r²SCAN run on CaMgGe (P-62m, no. 189) finished: average volume per atom = 23 Å^3/atom
CHGNet 0.3.0 (machine-learned potential) run on rhombohedral perovskite LaCrO3 finished: average volume per atom = 12 Å^3/atom [experiment: volume = 11.79 Å³/atom (diffraction)]
PBEsol run on Sc2In2GaN5 (R3m), at 20 GPa finished: average volume per atom = 10 Å^3/atom
PBEsol run on Li2PtH6 (Fm-3m, no. 225), under uniaxial strain of -1% in the [110] direction finished: average volume per atom = 8 Å^3/atom
rigid-ion Morse (force field) run on Ca2TiO4 (P4122), +0.5% uniaxial strain along [001] finished: average volume per atom = 14 Å^3/atom
r²SCAN run on Bi3SbTe3 (P21/m, no. 11) finished: average volume per atom = 38 Å^3/atom
PET-MAD-S 1.6 (machine-learned potential) run on Ba2CdSe2F2 (P-4m2, no. 115) finished: average volume per atom = 25 Å^3/atom
PBEsol run on Ti3VCrN5 (R3m, no. 160) finished: average volume per atom = 9 Å^3/atom
PBEsol run on ScCo2Ga (Cmcm) finished: average volume per atom = 13 Å^3/atom
PBEsol run on Y4Pt4Ga (C2/m, no. 12) finished: average volume per atom = 21 Å^3/atom
rev-vdW-DF2 run on KHCl2 (R-3m, no. 166) finished: average volume per atom = 30 Å^3/atom
PBEsol run on AgZnNbO4 (I-4, no. 82), (001)-plane biaxial strain: +0.75% finished: average volume per atom = 16 Å^3/atom